DFT results

Q: What does r²SCAN give for ZnScNb2N5 (P-1)?
A: The volume is 11.8 A^3/atom.

Task: estimate the r²SCAN result for CaSc5Mn3 (P2/m).
Answer: theoretical density 3.44 g/cc, signed distance to the hull of all other phases (positive above) 158 meV/atom, cohesive energy per atom 3.46 eV/atom and Fermi-level density of states 1.05 per eV per atom

Task: estimate the the RPA on the bulk modulus (on r2SCAN's orbitals) result for WRe<sub>4</sub>OsC<sub>3</sub> (#36).
Answer: RPA bulk modulus 402 GPa

Q: What does r²SCAN give for the (001) surface of GdHf4Fe5 (P4/mmm)?
A: The vacuum work function is 2.13 eV.

Task: estimate the r²SCAN result for YTiN (#113).
Answer: volume 16.4 A^3/atom

Task: estimate the r²SCAN result for the (116) surface of Be4SiC3 (I-4m2).
Answer: ionization potential (IP) 5.06 eV

Q: What does r²SCAN give for ZrO<sub>2</sub> (#11) (spin-paired calculation)?
A: The computed minimum vertical gap between the valence and conduction bands is 4.79 eV.
Experiment gives ZrO2 (monoclinic, P21/c) a smallest direct gap of 5.3 eV (electron energy loss spectroscopy).

Q: What does spin-polarised G0W0 from HSE06 (with r2SCAN+U's spin-orbit coupling added) give for NiNb<sub>2</sub>O<sub>6</sub> (#136)?
A: The energy separation between spin-up and spin-down conduction band minima from one-shot GW on HSE06 with spin-orbit interaction is 0.00 eV, the G0W0(HSE06) quasiparticle gap including SOC is 3.81 eV and the HSE06+G0W0+SOC energy of the lowest empty d level relative to the conduction band minimum is 0.00 eV.

Task: estimate the r²SCAN result for Sc2B3 (I4/mmm).
Answer: computed E<sub>gap</sub> 0.00 eV

Task: estimate the GGA-PBEsol result for TiIn(211) surface (#123).
Answer: vacuum work function 4.17 eV

Q: What does r²SCAN give for MgRu (P21)?
A: The E<sub>f</sub> is -0.07 eV/atom.

Q: What does r2SCAN+rVV10 give for GdBi<sub>3</sub>O<sub>6</sub> (#2)?
A: The volume is 15.9 A^3/atom.